Crystal, Symmetry, Method, Mean atomic volume [A^3/atom], lab value
wurtzite CdS, -, B3LYP, 27, volume 25.12 Å³/atom (diffraction)
Rh₂Si, "Pnma, #62", vdW-DF-cx, 13, -